Simulation summary

As measured, undoped SiC (6H, P63mc) has a band gap of 3.02 eV. At the rSCAN level, neutral antisite silicon on the carbon sublattice in carborundum (R3m, No. 160) (54-atom supercell at +2% (111) epitaxial strain) shows a computed max. energy gap near EF of 1.197 eV and a computed E_LUMO − E_HOMO of 1.197 eV. In the lab, GaP (F-43m) shows a volume of 20.24 Å³/atom (diffraction). According to PBE, zinc-blende GaP (F-43m) has an atomic volume of 20.8 Å^3/atom. At the optB88-vdW level, the (010) surface of Ti3CrN4 (C2/m) (7.4 Å film) shows a net spin moment of 0.20 μB per atom. At the SevenNet-0 (machine-learned potential) level, GdY2Fe9 (R3m) shows an atomic volume of 15.2 Å^3/atom. At the PBEsol level, Mn2FeSn (Ama2, No. 40) shows an atomic volume of 13.2 Å^3/atom. According to r2SCAN, CdSb2 (Pna21, No. 33) has a unit-cell edge length a of 11.20 Å, a unit-cell parameter b of 6.230 Å, a cell parameter along the c axis of 6.192 Å, a theoretical density of 5.472 g/cc, a mean nearest-neighbor separation of 2.810 Å and a minimum nearest-neighbour distance of 2.804 Å. According to PET-OMat-S (machine-learned potential), the (100) surface of InBi (P4/nmm) (9.9 Å film) has a specific surface energy of 0.27 J m⁻². According to r²SCAN+D3(BJ), an oxygen substitutional on nitrogen (site 4 of 4) in AlGa3N4 (P3m1, No. 156) (site fraction 1/16) has a substitution energy of -0.29 eV. According to PBE, rock salt lithium chloride(001) (Fm-3m, No. 225) (t_film = 5.1 Å) (remark: doubtful: it includes the strain energy of another functional's geometry) has a specific surface energy of 0.08 J m⁻². According to PET-OMat-S (machine-learned potential), a hafnium substitutional on zirconium in Zr4H7O (P-43m, No. 215) (site fraction 1/8) has a substitution energy of 0.22 eV. According to PBEsol, a gallium substitutional on zinc (site 3 of 3) in LaYPd5Zn5 (P3m1, No. 156) (site fraction 1/15) has a substitution energy of -0.21 eV. According to LDA, C2Si(11-20) (P3m1, No. 156) (t_film = 7.4 Å) has an E_vac − EF of 5.13 eV. According to r²SCAN+SOC, Cd2Zn4S3Se3 (Cm, No. 8) (remark: doubtful: it includes the strain energy of another functional's geometry) has a formation energy from the elements of -0.85 eV/atom. At the PBEsol level, Mg3Zn2CdS3Se3 (Cm, No. 8) shows a formation energy from the elements of -0.97 eV/atom. At the PBEsol level, Cr2AlB2 (Cmmm, No. 65) shows a density of states N(E) averaged over approximately EF ± 0.4 eV of 0.506 states/eV per atom. At the PBE level, a manganese substitutional on zinc in MgZnO2 (Pmn21, No. 31) (site fraction 1/8) shows a substitution energy of 0.24 eV.